Calculated properties

According to DFT (PBE), RbNaHI (P4mm) has an atomic volume of 35 Å3/atom.
At the DFT (PBEsol) level, LiCuInS3 (Imm2) (at 3 GPa) shows an atomic volume of 18 Å3/atom.
At the DFT (PBE) level, MoCu (R-3m, No. 166) shows an atomic volume of 14 Å3/atom.
According to DFT (PBE), InGa2AlO6 (R3) (+3% biaxial strain in the (0001) plane) has an atomic volume of 11 Å3/atom.
At the DFT (PBE) level, ordered Hf0.25Ti0.75O2 (P2, No. 3) ((001) in-plane biaxial strain of +0.75%) shows an atomic volume of 11 Å3/atom.
According to DFT-LDA, Tl4C2Ge (R3m, No. 160) has an atomic volume of 22 Å3/atom.
At the MACE-MPA-0 (machine-learned potential) level, KBiZr2O6 (I-42m) shows an atomic volume of 14 Å3/atom.
According to WC, NiAs-type PtSn (P63/mmc) has an atomic volume of 20 Å3/atom. When it is measured, the volume is 19.91 Å³/atom (diffraction).
At the DFT (PBE) level, Cd5HgS3Te3 (P3m1, No. 156) shows an atomic volume of 31 Å3/atom.
According to r2SCAN meta-GGA, TiV4Si3 (I4/mcm, No. 140) has an atomic volume of 13 Å3/atom.
According to DFT (PBEsol), ZrNbO4 (R-3m, No. 166) (uniaxially strained by -0.75% along [11-20]) has an atomic volume of 10 Å3/atom.
According to DFT (PBE), Au3InBi (P2/m, No. 10) has an atomic volume of 24 Å3/atom.
At the MACE-MPA-0 (machine-learned potential) level, InH3O3 (P63/m, No. 176) shows an atomic volume of 10 Å3/atom.
According to PET-MAD-S 1.6 (machine-learned potential), TiW (P21/m) has an atomic volume of 16 Å3/atom.
According to PBE+U, Mn3SnSeO8 (Fdd2, No. 43) has an atomic volume of 14 Å3/atom.
At the DFT (PBEsol) level, Si7C4Ge3 (Imm2) (-1.2% biaxial strain in the (001) plane) shows an atomic volume of 14 Å3/atom.
According to DFT (PBEsol), La6ZnSnC2 (P4/mmm, No. 123) has an atomic volume of 27 Å3/atom.
At the r²SCAN+D3(BJ) level, K3In3Bi2 (P-6m2, No. 187) (remark: doubtful: the k-mesh, or the interpolation on it, may be too coarse) shows an atomic volume of 37 Å3/atom.
According to DFT (PBEsol), Mg2Cd4ZnSe7 (R3m, No. 160) (uniaxially strained by +1% along [0001]) has an atomic volume of 27 Å3/atom.
At the DFT (PBE) level, HgTiNSb (P3m1, No. 156) (under an applied pressure of 8 GPa) shows an atomic volume of 21 Å3/atom.
According to DFT (PBEsol), greenockite (CdS) (uniaxially strained by -2% along [11-20]) has an atomic volume of 25 Å3/atom. Experiment gives unstrained CdS (P63mc) a volume of 25.12 Å³/atom (diffraction).
According to DFT (PBE), α-Zn3P2 (P42/nmc, No. 137) has an atomic volume of 19 Å3/atom. Experimentally, Zn3P2 (P42/nmc) has a volume of 18.59 Å³/atom (diffraction).
At the r2SCAN meta-GGA level, ordered Cd0.5Hg0.5Te (P3m1, No. 156) shows an atomic volume of 35 Å3/atom.
At the PET-OMAD-S (machine-learned potential) level, Sb2Pb2O7 (Fd-3m) shows an atomic volume of 14 Å3/atom. Measurements on it find a volume of 12.78 Å³/atom (diffraction).